Computed values

Q: What does GFN1-xTB (tight binding) give for WZrS4 [P-6m2] (+3% biaxial strain in the (0001) plane, other dimensions held) (remark: doubtful: it relaxed to a cell whose proportions differ from the given one's by over 8%)?
A: The calculated E_gap is 0.00 eV.

Task: estimate the r2SCAN+D3(BJ) result for BaSe [P6_3/mmc] (under a pressure of 0.5 GPa, starting symmetry P63/mmc).
Answer: H − HB1 71.53 meV per atom

Task: estimate the DFT (LDA) result for SrSnI2 [P-3m1].
Answer: calculated E_gap 0.00 eV

Q: What does DFT (LDA) give for NaPb3 [P4/mmm] (-1.5% biaxial strain in the (110) plane) (remark: doubtful)?
A: The DOS near EF (about ±0.2 eV) is 0.462 states/eV per atom, the mean carrier speed at the Fermi energy is 6.174 10⁵ m/s, the energy difference ΔE with respect to the unstrained lattice is 0.549 meV per atom and the ⟨σ∥⟩ (tension positive) is -0.651 GPa.

Task: estimate the DFT-PBEsol result for Mn2V2GeSi [P4mm] (remark: not the ground state).
Answer: formation enthalpy -0.27 eV atom⁻¹

Task: estimate the HSE06@PBE result for corundum-type In2O3 [R-3c].
Answer: calculated Eg^dir 2.651 eV
When In2O3 (cubic bixbyite, Ia-3) is measured, the band gap is 2.7 eV (single crystal, photoemission).

Task: estimate the PET-OMat-S (machine-learned potential) result for a two-dimensional crystal of ZrPtS2Se2 (-0.75% in-plane biaxial strain).
Answer: lowest zone-center optical phonon frequency (negative if imaginary) 62.09 cm^-1

Task: estimate the PET-OMAD-S (machine-learned potential) result for In2Al2AsSb3 [Pmm2] (-0.8% biaxial strain parallel to (100)).
Answer: volume 29.7 Å^3/atom

Q: What does MACE-MPA-0 (machine-learned potential) give for AuHgPb8 [C222]?
A: The formation enthalpy is 0.03 eV atom⁻¹.

Task: estimate the PBE+D3 result for PbGeC2 [P-4m2] (uniaxially strained by -2% along [110]).
Answer: energy difference ΔE with respect to the unstrained lattice 3.219 meV per atom and applied uniaxial stress (σ > 0 for tension) -3.372 GPa

Q: What does DFT-r2SCAN give for YSc2Al3N6 [C2/m] (-1% biaxial strain parallel to (001))?
A: The calculated Eg^dir is 2.248 eV.

Q: What does PET-MAD-S 1.6 (machine-learned potential) give for GaAlSb2 [P3m1] (remark: without LO-TO splitting)?
A: The top zone-centre optical mode is 329 cm^-1.